With Stillinger-Weber (force field), we obtain for tetragonal cadmium(II) telluride (P42/mnm, tetragonal) a volume of 36.8 Å³ per atom. As measured, CdTe (F-43m) has a volume of 34.01 Å³/atom (diffraction).
Calculations on the monoclinic TlHfS2F(010) surface (P21/m, monoclinic) (7.3 Å thick layer) with DFT (LDA) (remark: doubtful: it includes the strain energy of another functional's geometry) yield a surface energy of 0.54 J/m².
With DFT-PBEsol, we obtain for tetragonal Fe3CoPt4 (P4/mmm, tetragonal) (remark: without LO-TO splitting) a highest zone-center phonon frequency of 270 cm⁻¹.
Calculations on substitutional Sb on the Pt site (Sb_Pt) in fluorite-type PtSn2 (Fm-3m, cubic) (1-in-8 replacement) with DFT (r2SCAN) (remark: doubtful) yield a substitution energy of 3.20 eV.
Calculations on substitutional Cu on the Ag site (Cu_Ag) in tetragonal RhPtAg (P4/nmm, tetragonal) (12.5% Cu doping) with DFT (r2SCAN) yield a lattice constant a of 2.751 Å, a lattice constant c of 11.99 Å, a mean distance from the doped site to its 12 nearest neighbours of 2.822 Å and a change in volume per atom of -1.251 %.
With hybrid DFT (HSE06), we obtain for orthorhombic In2Al2GaP3S3 (Pmm2, orthorhombic) a theoretical band gap of 2.30 eV.
With optB88-vdW, we obtain for substitutional I on the Se site (I_Se) (site 3 of 4) in trigonal Mo3ReS4Se4 (P3m1, trigonal) (1-in-12 replacement) (remark: doubtful: it includes the strain energy of another functional's geometry) a substitution energy of 1.48 eV.
Calculations on substitutional Ge on the Ga site (Ge_Ga) (site 2 of 4) in monoclinic In4Ga4SeTe7 (Pm, monoclinic) (1-in-8 replacement) with DFT (LDA) (remark: doubtful: it includes the strain energy of another functional's geometry) yield a substitution energy of 1.21 eV.
With DFT (r2SCAN), we obtain for the neutral O vacancy (Vac_O) (site 1 of 7) in triclinic distrontium divanadate (P-1, triclinic) (44-atom cell, chemical potentials of the pure elements) a formation energy of 4.38 eV.
With HSE06+D3(BJ), we obtain for triclinic In2Sb2Se3Te3 (P1, triclinic) a theoretical band gap of 0.00 eV.
Calculations on Sn substituting for Al in ScAl2Si (P4/mmm) (1 in 16) with TM (remark: doubtful: it includes the strain energy of another functional's geometry) yield a substitution energy of 0.28 eV.
Calculations on substitutional Si on the Al site (Si_Al) in hexagonal CePd2Al3 (P6/mmm, hexagonal) (11.1% Si doping) with DFT-PBEsol yield a lattice constant a of 5.364 Å, a lattice constant c of 4.187 Å, a mean distance from the doped site to its 8 nearest neighbours of 2.627 Å and a change in volume per atom of -1.037 %.